- MoS3 [Pnma], +2.4% biaxial strain in the (001) plane: B3LYP calculated E_g (direct) 2.409 eV
- CaPb2Te3 [I4/mmm]: SevenNet-l3i5 (machine-learned potential) (remark: without LO-TO splitting) highest phonon wavenumber at q = 0 (without LO–TO splitting) 136 cm-1
- L10 PtFe [P4/mmm], under biaxial strain of +0.8% in the (001) plane: PET-OMat-S (machine-learned potential) (remark: not the ground state) atomic volume 13.1 Å^3/atom [experimental value: unstrained PtFe (P4/mmm): volume = 13.80 Å³/atom (diffraction)]
- HfRh4Ag2Si [P4/mmm], cell parameters taken from HfRh4Zn2Si: DFT (r2SCAN) electronic density of states near the Fermi level (within about 0.2 eV) 0.505 states/eV per atom, shear modulus (VRH average) 65.07 GPa, Hill Young's modulus E_H 181.4 GPa, elastic modulus C11 376.0 GPa, elastic modulus C12 197.6 GPa, elastic modulus C13 278.0 GPa
- Rh7Li [Fm-3m]: PET-OMat-S (machine-learned potential) lowest Γ-point phonon frequency excluding acoustic modes (imaginary reported as negative) 99.03 cm-1
- Sn4CdSe2Te3 [R3m]: DFT (r2SCAN) cell parameter a 4.372 Å, lattice parameter c 53.50 Å, D_calc 6.344 g/cc, nearest-neighbor distance averaged over all atoms 3.012 Å
- Si2H2Cl4 [P21/c]: MS-PBEl (remark: doubtful) m_e* 2.02 mₑ
- Co5Pd2Ni5 [C2/m]: SOGGA magnetic moment per atom 1.06 μB/atom
- Li8Se3SO16 [P2]: DFT (r2SCAN) (remark: doubtful) directional harmonic mean hole mass ⟨1/m_h*⟩⁻¹ 8.040 mₑ
- CuZn2P2O8 [P-1], under biaxial strain of -1.2% in the (100) plane: hybrid DFT (HSE06) calculated band-gap energy 3.81 eV
- K5AgAs2 [R-3m], cell parameters taken from Rb5AgAs2: DFT-PBEsol elastic modulus C33 32.57 GPa, elastic modulus C44 2.60 GPa, ν_H 0.310, longitudinal acoustic velocity (polycrystalline average) 2.587 km/s, polycrystalline transverse sound velocity 1.357 km/s, θ_D from elastic constants 137.8 K
- In4Al3N7 [R3m]: r2SCAN+rVV10 directional harmonic mean hole mass ⟨1/m_h*⟩⁻¹ 0.681 mₑ
- VMo3B4 [Cmc21], Cmc21 configuration, 50% heteroatomic pairs: optB88-vdW (remark: doubtful: it includes the strain energy of another functional's geometry) E − E(Pm ordering) 3.813 meV atom⁻¹
- Mo4ZrSTe9 [Cm]: rVV10 atomic volume 26.7 Å^3/atom
- ErOs2 [Fd-3m]: hybrid DFT (HSE06) calculated band-gap energy 0.00 eV
- Hf3MnPd12 [P4/mmm], +4.5% shear strain between [001] and [110]: MACE-MPA-0 (machine-learned potential) strain energy E_s 10.48 meV atom⁻¹, shearing stress (τ) 4.652 GPa
- Ru3Rh2NiAl2 [P4/mmm]: PET-OMat-S (machine-learned potential) elastic modulus C44 157.2 GPa, ν_H 0.276, longitudinal acoustic velocity (polycrystalline average) 6.200 km/s, polycrystalline transverse sound velocity 3.447 km/s, θ_D from elastic constants 481.2 K
- LiHfRhGe [F-43m]: MACE-MPA-0 (machine-learned potential) shear modulus (VRH average) 67.41 GPa, Hill Young's modulus E_H 179.8 GPa, elastic modulus C11 222.3 GPa, elastic modulus C12 159.5 GPa, elastic modulus C44 111.7 GPa, ν_H 0.334
- aluminum (Al), under +2.25% shear between [001] and [110]: hybrid DFT (HSE06) electronic density of states near the Fermi level (within about 0.2 eV) 0.345 states/eV per atom, Fermi-surface average of v_F 15.98 10⁵ m/s
- CsBrF6 [R-3m], -3% uniaxial strain along [0001]: DD-PBE0 calculated E_g (direct) 7.761 eV
- KHgF3 [Pm-3m]: GW (G0W0 from PBE) calculated band-gap energy 2.49 eV
- CrCo2PtN [P4/mmm]: DFT (r2SCAN) magnetic moment per atom 1.26 μB/atom
- InSc2CSn [P4/mmm]: DFT (r2SCAN) formation energy -0.42 eV/atom
- CaSn2Bi2 [R-3m]: DFT (LDA) atomic volume 30.5 Å^3/atom